compound, space group, case, theory, remark, result, measured
Ba3FeHg10, #25, -, DFT-PBE, -, maximum spin magnetic moment on a single atom 2.530 Bohr magnetons, -
Co3PtGeSi3, R3, -, DFT (LDA), -, density of electronic states g(E) within roughly 0.2 eV on either side of the Fermi level 0.458 states/eV per atom, -
K6RhCrF12, #166, -, DFT-PBE, -, lattice parameter a 6.298 angstrom; unit-cell parameter c 30.99 angstrom; theoretical density 2.890 g/cm^3; mean nearest-neighbour distance 2.254 angstrom, -
zircon GdVO4, -, "+2% biaxial strain parallel to (110), zero out-of-plane strain", DFT-PBE, -, effective mass of electrons 1.13 mₑ, -
Si2N2O, #36, -, DFT-PBEsol, -, effective mass of electrons 0.46 mₑ, -
Sc5InN6, #65, -, DFT (LDA), doubtful: the gap is so narrow that the bands may be inverted, effective mass of electrons 0.26 mₑ, -
Na3VAs2Cl2, #42, at a pressure of 1 GPa, vdW-DF-cx, -, V/N 23.4 Å³/atom, -
Al8P4Sb3As, #160, under biaxial strain of -1.5% in the (0001) plane, DFT-PBEsol, -, V/N 23.3 Å³/atom, -
TaVMoO8, Cm, -, rSCAN, -, calculated band gap Eg 1.31 eV, -
YScTa2O8, #5, -, DFT-r2SCAN, doubtful: it includes the strain energy of another functional's geometry, formation energy -3.50 eV/atom, -
scheelite-type AgTcO4, #88, "uniaxially strained by +3% along [001], zero transverse strain", optB88-vdW, -, calculated lowest direct band-gap energy E_dir 1.804 eV, -
Hf3ZrO8, #38, uniaxially strained by +1.6% along [100], optB88-vdW, -, V/N 11.1 Å³/atom, -
TiZrSe2Te2, #6, -, PBE+D3(BJ), -, theoretical density 6.186 g/cm^3; mean nearest-neighbour distance 2.651 angstrom; lattice parameter a 6.270 angstrom; unit-cell edge length b 3.682 angstrom; unit-cell parameter c 6.420 angstrom; angle between the a and c axes of the conventional cell 90.26 °, -
BaSrHf2Pd4Bi4, #160, -, PET-OMat-S (machine-learned potential), -, V/N 27.2 Å³/atom, -
Pb2Cd3S4Se, #44, under biaxial strain of -0.75% in the (001) plane, rev-vdW-DF2, -, effective mass of electrons 1.18 mₑ, -
gamma-ZrH, #131, at a pressure of 12 GPa, DFT-r2SCAN, -, V/N 12.0 Å³/atom, ZrH (P42/mmc) at ambient pressure: volume = 13.01 Å³/atom (diffraction)
ZnSnPAs, I212121, +2% biaxial strain in the (001) plane, PET-MAD-S 1.6 (machine-learned potential), -, "E_strain 5.543 meV per atom; average in-plane normal stress (+ tensile, − compressive) 1.776 GPa", -
La2Ru6InSi3, #25, "uniaxially strained by +3% along [001], zero transverse strain", DFT-PBEsol, -, mean nearest-neighbour distance 2.582 angstrom; minimum first-shell distance around La 3.170 angstrom, -
Na6MnTe4, P63mc, spins ferromagnetic, DFT-PBEsol, -, formation energy -0.75 eV/atom, -
CuGaSiO4, #9, "+1% biaxial strain parallel to (001), zero out-of-plane strain", DFT-HSE06, -, calculated band gap Eg 1.81 eV, -
HfW3Mo2N6, C2/m, at 2 GPa, DFT-PBE, -, lattice parameter a 14.91 angstrom; unit-cell edge length b 2.893 angstrom; unit-cell parameter c 5.780 angstrom; theoretical density 13.40 g/cm^3; mean nearest-neighbour distance 2.183 angstrom; minimum first-shell distance around Mo 2.170 angstrom, -
rhombohedral KNbO3, R3m, -, AM05, -, effective mass of electrons 0.93 mₑ, -
ReMoO6, #25, "uniaxially strained by -4.5% along [010], zero transverse strain", MACE-MPA-0 (machine-learned potential), -, E_strain 42.27 meV per atom; uniaxial stress σ (positive in tension) -21.51 GPa, -
Bi2FeNiO6, #146, uniaxially strained by +0.75% along [0001], DFT-PBEsol, -, V/N 11.4 Å³/atom, -
PbGe3Se4, #6, under biaxial strain of +1.5% in the (001) plane, DFT (LDA), -, calculated band gap Eg 0.67 eV, -
TaW2N3, P-6m2, -, PET-OMAD-S (machine-learned potential), -, formation energy -0.65 eV/atom, -
BiNbTe4, #187, -, PBE+D3(BJ), -, density of electronic states g(E) within roughly 0.2 eV on either side of the Fermi level 0.859 states/eV per atom, -
Al2PAs, #8, under biaxial strain of -0.8% in the (001) plane, PET-OMat-S (machine-learned potential), -, V/N 21.9 Å³/atom, -
hcp Ag, #194, -, DFT-r2SCAN, -, density of electronic states g(E) within roughly 0.2 eV on either side of the Fermi level 0.274 states/eV per atom; average Fermi velocity 13.94 10⁵ m/s, -
TaSnSe4, P-3m1, -, r²SCAN+rVV10, -, density of electronic states g(E) within roughly 0.2 eV on either side of the Fermi level 0.330 states/eV per atom, -
Ga3AlIn2N6, #157, -, DFT-PBEsol, without LO-TO splitting, highest-frequency Γ mode without LO–TO splitting 722 cm⁻¹, -
PbGe2SnTe5, #156, -, rev-vdW-DF2, -, V/N 30.3 Å³/atom, -